First-principles data

| formula | space group | system | theory | remark | volume [Å³ per atom] | observed |
|---|---|---|---|---|---|---|
| monoclinic Co2Fe2Ni3 | Cm, monoclinic | - | EAM (force field) | - | 11.2 | - |
| Y4SiGeTe2 | P2/m | - | DFT-r2SCAN | - | 27.7 | - |
| NbMoC2 | P-62m | - | r2SCAN+D3(BJ)-ATM | - | 10.9 | - |
| tetragonal ordered MnSn0.5Ge0.5 | I4mm, tetragonal | - | r2SCAN-L | - | 15.1 | - |
| cubic Cs2SiH6 | Fm-3m, cubic | under uniaxial strain of -2% in the [001] direction | DFT-r2SCAN | - | 17.1 | - |
| orthorhombic Cu2CdGeSe2Te2 | Fmm2, orthorhombic | - | PET-OMat-S (machine-learned potential) | - | 26.6 | - |
| tetragonal LaPd2SbAs | P4/nmm, tetragonal | - | HSE12s | - | 21.1 | - |
| trigonal TlRuCrO6 | P312, trigonal | - | DFT-r2SCAN | - | 11.7 | - |
| hexagonal WRuCo | P63/mmc, hexagonal | - | DFT-PBEsol | - | 13.0 | - |
| monoclinic YGe2 | C2/m, monoclinic | - | DFT-PBEsol | - | 21.1 | - |
| triclinic C4H4GaI3N2 | P-1, triclinic | - | PET-MAD-S 1.6+D3(BJ) (machine-learned potential) | - | 19.4 | volume 19.56 Å³/atom (123 K, diffraction) |
| triclinic ordered Zr0.5Ti1.5B | P-1, triclinic | (100) in-plane biaxial strain of -0.75% | PET-MAD-S 1.6 (machine-learned potential) | - | 14.0 | - |
| tetragonal InGa2Se4 | P-42m, tetragonal | - | DFT-r2SCAN | - | 27.8 | - |
| rhombohedral Zr4Ru2NiGa | R-3m, rhombohedral | - | DFT-r2SCAN | - | 17.5 | - |
| Mo3CAs | Cmcm | +1% biaxial strain in the (001) plane | DFT-r2SCAN | - | 13.8 | - |
| tetragonal HfZr4Zn | P4/mmm, tetragonal | (100) in-plane biaxial strain of +1.5% | PET-OMat-S (machine-learned potential) | - | 22.0 | - |
| monoclinic C2H4N2S2 | P21/c, monoclinic | P = 1 GPa | r2SCAN+D3(BJ) | - | 11.3 | - |
| orthorhombic ZnBe2S2Se | C222, orthorhombic | - | PET-OMAD-S (machine-learned potential) | - | 15.3 | - |
| monoclinic HfTi2N3 | C2/m, monoclinic | - | DFT (LDA) | - | 9.9 | - |
| Ti2AlC MAX phase | P63/mmc, hexagonal | under uniaxial strain of -1% in the [1-100] direction | DFT-PBEsol | - | 13.5 | - |
| Co6Sn5Al | Cmmm | - | DFT-r2SCAN | - | 14.6 | - |
| ZnCdHg3S2Te3 | Pm | +0.5% biaxial strain in the (001) plane | DFT-r2SCAN | - | 30.2 | - |
| Y3IrCuNiAl3 | P-62c | - | SevenNet-0 (machine-learned potential) | - | 19.1 | - |
| Ba4Al2Ge2AsP | Pm | - | MACE-MPA-0 (machine-learned potential) | doubtful: it relaxed to a cell whose proportions differ from the given one's by over 8% | 33.5 | - |